Simulation summary

| compound | space group | case | method | result | experimental value |
|---|---|---|---|---|---|
| Ta4VO5(AsO4)5 | P4/n, no. 85 | - | HSE06 | calculated band gap Eg 3.56 eV | - |
| InSb31O48 | P1, no. 1 | - | r²SCANh | ρ 5.66 g/cm3 | - |
| Sc2TeI4 | Im-3m, no. 229 | - | HSE06 with spin-orbit coupling | Eg,dir − Eg (HSE06+SOC) 0.00 eV; decrease in the HSE06 bandgap on including SOC 0.29 eV | - |
| Ta4Co3Au2 | I4/mcm | (100) surface | r2SCAN | E_vac − EF 4.07 eV | - |
| Zr3TeO8 | P-1, no. 2 | neutral Va_O center | r2SCAN | change in net magnetic moment per vacancy 0.00 μ_B | - |
| HP1-SiS2 | P21/c | - | r2SCAN | mean atomic volume 24.4 Å³/atom | SiS2 (I-42d): volume 21.34 Å³/atom (diffraction) |
| Ca7BeMn8Te8O48 | P3, no. 143 | - | r²SCAN+U | mean atomic volume 12.4 Å³/atom | - |
| GdLuGaAlO6 | P-1, no. 2 | - | HSE06 | ε∞ 3.92; min ω_opt(Γ) 89 cm-1; maximum phonon frequency ω_max at Γ (with NAC) 716 cm-1 | - |